Computed values

orthorhombic In4Te3 (space group Pnnm, No. 58) (on the r2SCAN+rVV10 structure) was studied in HSE06, where its computed direct band gap equals 0.48 eV. Measurements on In4Te3 (Pnnm) find a band gap of 0.46 eV.
perite (PbBiO2Cl) (on the r2SCAN structure) was studied in QSGW, where its computed direct band gap equals 4.43 eV. In the lab, it shows an optical gap of 2.45 eV (at an unstated temperature, by diffuse reflectance, on a powder).
β-Na2S2 was studied in r²SCAN+D3, where its computed direct band gap equals 1.63 eV.
Na2Zn3(SeO3)4 (space group C2/c) was studied in r²SCAN, where its computed direct band gap equals 4.21 eV.